With GGA-PBE, we obtain for the (11-20) facet of lead tin selenide PbSnSe2 [R-3m] (d_slab = 8.7 Å) a surface energy per unit area of 0.2 J m-2.
Calculations on an isolated sheet of ordered AlSe0.5S0.5 with HSE (remark: doubtful) yield a VBM depth below vacuum of 6.6 eV.
With PBE+D4, we obtain for LiAlS2 [R3m] an electron effective mass of 0.27 m₀.
With GGA-PBEsol, we obtain for the (110) facet of Fe-Pt-Ni compound FePtNi2 [Imma] (d_slab = 8.5 Å) an electron work function of 5.3 eV.
Calculations on the titanium tantalum niobium carbide Ti3Ta2Nb3C4 [P3m1] with LDA+SOC (remark: doubtful: the average over energy may be far from the value at the Fermi level itself, and can even change the other way) yield a density of states N(E) averaged over approximately E_F ± 0.4 eV of 0.711 states/eV per atom.
With GGA-PBEsol, we obtain for the (10-10) facet of silver rhodium oxide AgRhO2 [P63/mmc] (d_slab = 13.2 Å) a VBM depth below vacuum of 4.7 eV.
Calculations on ordered AlAs0.75P0.25 [P-43m] with LAK yield an electron effective mass of 0.33 m₀.
Calculations on a neutral hafnium-on-germanium antisite (Hf_Ge) (site 2 of 2) in HfZrGe2O8 [C2] (relative to the pure elements, supercell of 24 atoms) with GGA-PBE (remark: doubtful: it relaxed to a cell whose proportions differ from the given one's by over 8%) yield an energy of formation of -5.1 eV.
Measurements on Ga2O3 (C2/m) find an electron affinity of 4 eV (approximate). Calculations on the (0001) facet of alpha-Ga2O3 [R-3c] (d_slab = 4.5 Å) with HSE06@PBE yield an electron affinity (EA) of 3.3 eV.
When undoped Cs3Sb2Br9 (trigonal, P-3m1) is measured, the optical gap is 2.3 eV. Calculations on magnesium on the antimony site (Mg_Sb) in trigonal Cs3Sb2Br9 (25% Mg doping) with PBE+D3(BJ) yield a calculated largest energy gap near the Fermi level of 2.201 eV and a calculated HOMO-LUMO energy gap ΔE_HL of 0.000 eV.
Calculations on the (001) facet of W-Mo compound WMo2 [Fmmm] (d_slab = 13.3 Å) with WC (remark: doubtful: it includes the strain energy of another functional's geometry) yield a surface energy per unit area of 3.1 J m-2.
Calculations on ordered Ga0.5Al0.5N [R-3m] with GGA-PBE yield a calculated energy gap of 2.1 eV.
In the lab, GaTe0.5Se0.5 (alloy, monoclinic, C2/m) shows a band gap of 1.8 eV (nanostructure, photoluminescence). With PBE+D3(BJ), we obtain for a neutral tellurium vacancy (V_Te) (site 2 of 3) in ordered GaTe0.5Se0.5 [Cm] (36-atom supercell) a calculated largest energy gap near the Fermi level of 0.571 eV and a calculated HOMO-LUMO energy gap ΔE_HL of 0.571 eV.
Calculations on ruthenium on the cobalt site (Ru_Co) in Ti-Nb-Co compound TiNbCo4 [F-43m] (substitution level 1/16) with GGA-PBE yield a density of states N(E) averaged over approximately E_F ± 0.4 eV of 1.511 states/eV per atom, a spin polarization ratio near the Fermi energy of -11.50 % and a largest atomic spin magnetic moment of 0.526 μB.
Calculations on SiGe7 [Amm2] with r²SCAN yield a calculated largest energy gap near the Fermi level of 0.266 eV and a calculated HOMO-LUMO energy gap ΔE_HL of 0.266 eV.
With GGA-PBEsol, we obtain for the (111) surface of Li2O [Fm-3m] (5.3 Å film) an electron affinity (EA) of 1.1 eV.
With SCAN, we obtain for gallium on the germanium site (Ga_Ge) (site 2 of 2) in Pt3PdGe2Si2 [Pm] (25% Ga doping) a density of states N(E) averaged over approximately E_F ± 0.4 eV of 0.227 states/eV per atom.
With GGA-PBEsol, we obtain for NiAl6 [R-3m] an average volume per atom of 15 Å3/atom.
With r2SCAN+D3(BJ), we obtain for an isolated sheet of portlandite (CaH2O2) (3L) a VBM depth below vacuum of 5.1 eV.
Calculations on ScTaGe4 [F222] with GGA-PBEsol yield a density of states N(E) averaged over approximately E_F ± 0.2 eV of 0.346 states/eV per atom, an isotropic shear modulus μ (Hill approximation) of 91.54 GPa and an E_Hill of 222.0 GPa.
Calculations on a neutral S vacancy in a sheet of MoSTe (under +1% of biaxial strain in its plane, 36-atom cell) with GGA-PBE yield a distance between the outermost atomic planes of 3.379 Å, a mean outward NN displacement Δr around the defect of 0.037 Å and a maximum host-atom displacement of 0.072 Å.
Calculations on LuTiO3Cl [C2/m] with GGA-PBE yield a shortest interatomic contact of 1.847 Å.
With GGA-PBE, we obtain for iron on the molybdenum site (Fe_Mo) (next to 3 S, 2 Se and 1 Te) in a sheet of Mo2S2SeTe (8.33% Fe doping) a cell spin magnetic moment of 2 μB and a largest atomic spin magnetic moment of 1.251 μB.
Calculations on a neutral sulfur vacancy (V_S) (site 2 of 3) in ordered WS1.5Se0.5 [P3m1] (relative to the pure elements, supercell of 24 atoms) with rev-vdW-DF2 yield an energy of formation of 3.5 eV.
Calculations on a (10-10) film of PdTe2 (about 10 Å thick, with S for the outermost Te) with r²SCAN yield a density of states N(E) averaged over approximately E_F ± 0.2 eV of 0.369 states/eV per atom.
Calculations on a neutral oxygen vacancy (V_O) (4-fold site) in hafnium zirconium titanium oxide HfZr2TiO8 [I-42m] (24-atom supercell) with GGA-PBE yield a maximum host-atom displacement of 0.150 Å.
Calculations on phosphorus on the sulfur site (P_S) in NbWS2Se2 [P-6m2] (25% P doping) with LDA yield a density of states N(E) averaged over approximately E_F ± 0.4 eV of 0.380 states/eV per atom.
Calculations on an isolated sheet of ZrSnS2Se2 [Pm] (2L) with optB88-vdW (remark: doubtful) yield an electron work function of 6.1 eV.
With GGA-PBEsol, we obtain for an isolated sheet of Mo3SeS5 a calculated energy gap of 1.6 eV.
Calculations on a neutral iron vacancy (V_Fe) (site 2 of 2) in SrFe2P4O14 [P-1] (42-atom supercell) with GGA-PBE (remark: not the ground state) yield a largest atomic spin magnetic moment of 3.731 μB.
Calculations on vanadium on the tungsten site in WSBr [F-43m] (substitution level 1/8) with GGA-PBE yield an a-axis length of 10.06 Å, an average bond length at the dopant site (3 nearest neighbors) of 2.304 Å and a per-atom volume change ΔV/V_0 of -0.090 %.
As measured, Te (P3121) has a work function of 4.7 eV (polycrystal, preferred literature value). With r²SCAN, we obtain for the (0001) facet of trigonal Te (d_slab = 13.9 Å) an electron work function of 4.6 eV.